DFT results

At the r²SCAN level, Pt6InSb [Fm-3m, No. 225] shows a bulk modulus B_0 of 217 GPa.

At the r²SCAN+rVV10 level, KTi7C26S14 [P3, No. 143] shows a density ρ of 2.44 g/cm3, an energy relative to the most stable decomposition products of 26 meV/atom, an E_coh of 6.50 eV atom⁻¹ and a D(E_F) of 0.16 per eV per atom.

At the r²SCAN+rVV10 level, CuMgBeInTe4 [I-4] shows a bulk modulus B_0 of 50 GPa.

According to HSE06, InSiO2(AsO4) [C2] has a calculated minimum direct energy gap of 4.92 eV and a calculated electronic band gap E_g with SOC included of 4.78 eV.

Experiment gives Co2FeAl (alloy, Pm-3m) a formation enthalpy of -0.2332 eV/atom (298 K, high-temperature direct synthesis calorimetry). At the r²SCAN level, Co2FeAl [Fm-3m, No. 225] shows an E_form of -0.39 eV atom⁻¹.

At the LDA level, TiNb2S6 [P-3m1] shows a density ρ of 4.50 g/cm3, an energy relative to the most stable decomposition products of 23 meV/atom and a D(E_F) of 0.60 per eV per atom.

At the the study of a defect (r²SCAN, against HSE06's band edges) level, Hf_Ta in Cu3TaSe2S2 [Pmn21, No. 31] shows a ΔH_f of the defect at E_F = E_VBM + E_g/2 in its most favorable growth limit of -0.36 eV.

According to r²SCAN, Ni24Ru3OsZn4 [Pm-3m, No. 221] has a maximum local moment m_max of 1.46 Bohr magnetons, a magnetization of 0.66 T, an absolute value of the spin polarization at E_F of 46 % and an energy of the lowest non-ferromagnetic order relative to the ferromagnetic state of 18 meV per magnetic atom.

At the r²SCAN level, a Ca3Ag2Al7(0001) slab [R-3m, No. 166] shows a γ_surf of 1.00 J/m^2.

According to r²SCAN, HfTi3C3N [R3m] has an E_form of -1.24 eV atom⁻¹.

At the r²SCAN+rVV10 level, V18Te17 [P-6m2, No. 187] shows a V/N of 22.9 Å3/atom.

At the HSE06 with spin-orbit coupling level, CuBe2GaTe4 [I-42m, No. 121] shows a ΔE_g (smallest vertical gap minus band gap, HSE06 with SOC) of 0.72 eV and a HSE06 band gap reduction due to spin-orbit coupling of 0.26 eV.

According to r²SCAN+rVV10, Zn3AsTe2 [Imm2, No. 44] has a bulk modulus B_0 of 56 GPa.

According to r²SCAN, LaPr3Ga4O12 [Pm, No. 6] has a density ρ of 7.29 g/cm3 and an energy relative to the most stable decomposition products of 0 meV/atom.

At the r²SCAN+rVV10 level, Ba4CaO5 [R-3m, No. 166] shows a V/N of 18.8 Å3/atom.

According to r²SCAN, GaAs3O9 [P21/c, No. 14] has a density ρ of 3.79 g/cm3, an energy relative to the most stable decomposition products of 32 meV/atom and an E_coh of 4.23 eV atom⁻¹.

According to r²SCAN, CsGaSb4 [Pnma, No. 62] has a bulk modulus B_0 of 24 GPa.

According to r²SCAN+rVV10, MgCd2BeS4 [I-4] has a magnetic moment of 0.00 μB/atom.

At the r²SCAN level, Tb4TaAl12 [Im-3m, No. 229] shows a density ρ of 5.68 g/cm3, an energy relative to the most stable decomposition products of 119 meV/atom and a D(E_F) of 0.28 per eV per atom.

At the r²SCAN+U level, a NbV7F16(1 1 4) slab [Immm, No. 71] shows a γ_surf of 0.89 J/m^2.

According to r²SCAN, IrSi2 [Pbca] has a calculated E_gap of 0.00 eV.

According to r²SCAN, La4Cu3Si3HI [P3m1, No. 156] has a V/N of 22.2 Å3/atom.

At the r²SCAN level, CaCuAl [Pbcm, No. 57] shows a surface energy of the most stable facet and termination of 0.50 J/m^2 and a work function Φ for the most stable facet and termination of 2.81 eV.

At the r²SCAN+rVV10 level, K3SbH2 [P31, No. 144] shows a magnetic moment of 0.00 μB/atom.

At the r²SCAN+rVV10 level, a neutral Bi vacancy in TlBiS2 [R-3m] shows a change in net magnetic moment per vacancy of 0.00 Bohr magnetons.

According to BEEF-vdW, Ba3Ta6Si4O26 [P-62m, No. 189] has a magnetic moment of 0.00 μB/atom.

According to r²SCAN, a KInO2(10-14) slab [R-3m, No. 166] (remark: on (10−14), O next to In, H to O) has an energy of side-by-side H2O dissociation products with the DFT functional chosen for the trial of -0.93 eV.

At the the study of a defect (r²SCAN+rVV10, along one configuration coordinate) level, Pd_Ag in LiAgCdAl2S5 [C222, No. 21] shows a RT width of the acceptor PL band of 0.48 eV and a HR factor of the defect of 32.6.

At the r²SCAN level, BaLaTi4As4O2 [P4/mmm, No. 123] shows a density ρ of 5.83 g/cm3, an energy relative to the most stable decomposition products of 61 meV/atom, an E_coh of 5.29 eV atom⁻¹ and a D(E_F) of 0.52 per eV per atom.

At the r²SCAN level, MgCdHf2N4 [P2/c] shows an E_form of -1.29 eV atom⁻¹.

At the r²SCAN+rVV10 level, GaAl3Sb3As [Pmn21, No. 31] shows an E_form of -0.29 eV atom⁻¹.

According to r²SCAN, YZrRe4 [P63mc, No. 186] has a shear modulus G of 58 GPa and a Young's modulus E of 162 GPa.